Calculations on Ba1 Ni1 O3 Rb1 (P2_1/m) with r2SCAN+U yield a magnetic moment of 0.0 μB/atom. With PBE, we obtain for B2 Ta1 V1 (Amm2) a cell volume per atom of 10 Å³/atom. With PBE, we obtain for Ga1 Ge1 Mg1 (P4/nmm) a ΔE_f of 0.0 eV atom⁻¹. In experiments on Ag1 Cl6 Cs2 Fe1 (Fm-3m), the ordered moment is 3.5 μB (for Fe, 1.5 K, neutron powder diffraction). With r2SCAN+U+rVV10, we obtain for Ag1 Cl6 Cs2 Fe1 (Cm) a largest atomic magnetic moment of 3.98 Bohr magnetons, a magnetization of 0.00 T, an abs(P(E_F)) of 100 % and a magnetic energy difference ΔE = E_other − E_FM (lowest-energy other order) of -57.5 meV per magnetic atom. Calculations on CsLiBe2As2 (P-3m1) with r2SCAN yield a ΔE_f of -0.5 eV atom⁻¹. Experiment gives Cl3 Fe1 (R-3) a Néel temperature of 8.76 K. Calculations on Cl3 Fe1 (R-3c) with r2SCAN+U+rVV10 fit to orders, Monte Carlo yield an antiferromagnetic ordering temperature T_N by total-energy mapping of 328 K. With r2SCAN+rVV10, we obtain for SrSm2Se4 (I-42d) a ΔE_f of -2.3 eV atom⁻¹. With r2SCANh, we obtain for F6 Ti1 V1 (R-3) a cell volume per atom of 14 Å³/atom. Calculations on rhombohedral GaMo4S8 with PBE yield a largest atomic magnetic moment of 0.18 Bohr magnetons, a magnetization of 0.05 T and a magnetic energy difference ΔE = E_other − E_FM (lowest-energy other order) of 1 meV per magnetic atom. Calculations on La1 Li1 O2 (Pca2_1) with r2SCAN yield a cell volume per atom of 13 Å³/atom. Calculations on As3 Y7 (P6_3mc) with r2SCAN yield a largest atomic magnetic moment of 0.12 Bohr magnetons, a magnetization of 0.05 T, an abs(P(E_F)) of 45 % and a magnetic energy difference ΔE = E_other − E_FM (lowest-energy other order) of 25 meV per magnetic atom. With r2SCAN+rVV10, we obtain for Al1 F6 K1 Ni1 (P312) (remark: the magnetic order is undecided) a largest atomic magnetic moment of 1.72 Bohr magnetons, a magnetization of 0.18 T and a magnetic energy difference ΔE = E_other − E_FM (lowest-energy other order) of 0.0 meV per magnetic atom. Calculations on Al1 Cs1 O8 S2 (P-3m1) with HSE06 yield a theoretical band gap of 7.6 eV. With r2SCAN+rVV10, we obtain for Pd4 Pt2 Sr3 Zn6 (I4/mmm) a D_calc of 8.42 g/cm3, a ΔE vs. competing phases of 40 meV per atom, an E_coh per atom of 3.68 eV atom⁻¹ and a D(E_F) of 0.29 per eV per atom. Experiment gives Cu2 O4 W1 (P1) a band gap of 1.97 eV (powder, diffuse reflectance). Calculations on Cu2 O4 W1 (Fmm2) with HSE06 yield a Heyd–Scuseria–Ernzerhof (HSE06) energy gap E_g of 1.05 eV. Calculations on Cu1 P3 Si2 (Cmc2_1) with HSE06 with spin-orbit coupling yield a theoretical band gap of 0.0 eV. Calculations on La1 Pt5 (P6/mmm) with r2SCAN yield a ΔE_f of -0.8 eV atom⁻¹. With r2SCAN, we obtain for O6 Pb1 Ta2 (P4/mmm) (no spin) a theoretical band gap of 2.6 eV. With optB86b-vdW, we obtain for Li1 Rh1 Se2 (P-3m1) a ΔE_f of -0.7 eV atom⁻¹. With r2SCAN+U, we obtain for Mg1 Ni1 O6 Te1 (P-31c) a ΔE_f of -1.5 eV atom⁻¹. Calculations on Cu2ZnCl4 (I-4) with r2SCAN+rVV10 yield a cell volume per atom of 21 Å³/atom. With r2SCAN, we obtain for Cl2 Ni1 O2 Sr2 (I4/mmm) a largest atomic magnetic moment of 1.54 Bohr magnetons and a magnetization of 0.00 T. With r2SCAN+rVV10, we obtain for Fe1 Li1 O4 Ti1 (Imma) a conduction-band-edge exchange splitting ΔE_ex of 0.00 eV. With r2SCAN, we obtain for C1 Fe3 Mg1 (R-3m) a theoretical band gap of 0.0 eV.